With PBE, we obtain for HfTi3S8 (Cmmm) a max. Γ phonon freq. (computed cell) of 390.3 cm^-1.

With PBE, we obtain for hcp cadmium (P6₃/mmc, no. 194) a volume per atom of 23.2 Å3/atom. As measured, it has a volume of 21.59 Å³/atom (diffraction).

Calculations on a (010)-oriented slab of lanthanum yttrium oxide (about 8 Å thick (on the ordered crystal's own axes), with Lu for the outermost La) with HSE06@PBE yield an IP of 5.79 eV.

Calculations on neutral hydrogen at an interstitial site in HfZr₃O₈ (I4̄2m, no. 121) (24-atom cell) with PBEsol yield a maximum atomic displacement in the host lattice of 0.523 Å.

With PBE0, we obtain for ScAl2N3 (P63mc) a theoretical widest DOS gap near the Fermi level E_F of 5.238 eV and a theoretical ε(lowest unoccupied) − ε(highest occupied) of 5.238 eV.

With SevenNet-0+D3(BJ) (machine-learned potential), we obtain for Li₆CdCl₈ (Fm3̄m, no. 225) a B_0 of 40 GPa.

With PET-OMat-S (machine-learned potential), we obtain for TaWMo₂Si₈ (Cmm2, no. 35) a lowest q = 0 optical phonon frequency ν_opt (minus sign if imaginary) of 117.0 cm^-1.

Calculations on lead substituting for antimony (site 1 of 2) in a sheet of ScBiSb₂Te₆ (1 in 4) with PBEsol yield an a-axis lattice constant of 4.222 Å, a unit cell dimension b of 7.402 Å, a thickness t measured between outermost atomic centres of 7.340 Å, a mean distance between the dopant and its 6 nearest neighbours of 3.139 Å and a relative change in area per atom of 0.596 %.

With PET-OMat-S (machine-learned potential), we obtain for In₅P₃As₂ (R3m, no. 160) a lowest q = 0 optical phonon frequency ν_opt (minus sign if imaginary) of 33.82 cm^-1.

With rigid-ion Morse (force field), we obtain for SnSiO₄ (I4₁/a, no. 88) a volume per atom of 10.1 Å3/atom.

Calculations on KNiP3O9 (R3) with PBE yield an a-axis lattice constant of 10.20 Å and a c of 7.086 Å. Experimentally, it has a = 10.076, c = 6.962 Å (diffraction).

With HSEsol, we obtain for CsSnI₂Br perovskite (P4/mmm, no. 123) (remark: doubtful: it includes the strain energy of another functional's geometry) a mixing enthalpy with respect to Pm3̄m CsSnI₃ and Pm3̄m CsSnBr₃ of 1.206 meV per atom.

Calculations on Mg₄CdCuO₆ (P2/m, no. 10) with LDA yield a largest local spin magnetic moment μ_spin of 0.551 μ_B.

Calculations on the (001) surface of rock-salt CaO (Fm-3m) (11.9 Å film) with PBE+D3(BJ) yield an E_surf of 1.11 J m-2. Measurements on CaO (Fm-3m) find a mean surface energy of 1.31 J/m² (heat of solution).

Calculations on vanadium substituting for niobium in cubic niobium carbide (1 in 16) with PET-OMAD-S (machine-learned potential) yield a substitutional energy of 0.60 eV.

Calculations on a neutral missing selenium atom (site 3 of 3) in SnGeSSe₃ (P3m1, no. 156) (24-atom cell) with vdW-DF2 yield a theoretical ε(lowest unoccupied) − ε(highest occupied) of 0.000 eV.

Calculations on a (112̄0) slab of ScNbCo₂Sb₂ (R3m, no. 160) (6.3 Å film) with LDA yield an E_surf of 2.07 J m-2.

With SevenNet-l3i5 (machine-learned potential), we obtain for LaAgF₄ (R3̄m, no. 166) (remark: without LO-TO splitting) an ω_max(Γ) of 397 cm^-1.

With PBEsol, we obtain for Si2CGe (R3m) a density of states within about 0.4 eV of the Fermi energy of 0.212 states/eV per atom.

With PET-OMAD-S (machine-learned potential), we obtain for Zr₂TiNb₃ (P6̄m2, no. 187) a G_H of 12.62 GPa, a VRH Young's modulus of 36.64 GPa, a C11 of 166.3 GPa, a C12 of 130.7 GPa, a C13 of 79.20 GPa and a C33 of 225.0 GPa.

With r²SCAN, we obtain for a (010) slab of E-phase TiNiSi (5.4 Å film) a density of states within about 0.2 eV of the Fermi energy of 1.165 states/eV per atom.

Calculations on a sheet of TiSSe (P63mc) (2 layers) with PBE+D3(BJ) yield an average distance from each atom to its closest neighbor of 2.470 Å, a thickness t measured between outermost atomic centres of 9.239 Å and a mean layer spacing of 6.114 Å.

Calculations on a (010) slab of bismuth selenochloride (Pnma, no. 62) (4.2 Å film) with HSE06@PBE yield a theoretical electronic band gap of 3.17 eV.

With LDA, we obtain for Ge substituting for Sn in Cs2SnI6 (Fm-3m) (1 in 4) (remark: doubtful: it includes the strain energy of another functional's geometry) a substitutional energy of 0.98 eV.

With r²SCAN, we obtain for a neutral native germanium interstitial in SnGeSi₁₀ (Cm, no. 8) (36-atom cell, from the pure elements) (remark: doubtful: it includes the strain energy of another functional's geometry) a formation energy of 3.98 eV.

Calculations on a (0001) slab of beta-silicon nitride (5.9 Å film) with non-SCC DFTB (tight binding) yield an E_surf of 1.60 J m-2. As measured, Si3N4 (phase not stated) has a mean surface energy of 1.8 J/m² (powder, clean, not oxidised).

With PBE, we obtain for a (010) slab of FeCoB₂ (Pmc2₁, no. 26) (11.8 Å film) a magnetic moment of 0.44 μB/atom.

With PET-OMat-S (machine-learned potential), we obtain for MnFeCo2B2 (Fmm2) a volume per atom of 8.8 Å3/atom.

Calculations on a (112̄0) slab of zinc silicon nitride (P3m1, no. 156) (6.1 Å film) with PBEsol yield an E_surf of 1.22 J m-2.

With LDA, we obtain for a (110) slab of Ti₂Ag (I4/mmm, no. 139) (16.1 Å film) an electron work function of 4.12 eV.

Calculations on Cu (Fm-3m) with WC yield a density of states within about 0.4 eV of the Fermi energy of 0.284 states/eV per atom.

With PBEsol, we obtain for a (100) slab of D022 VNi₃ (5.2 Å film) an E_surf of 3.06 J m-2.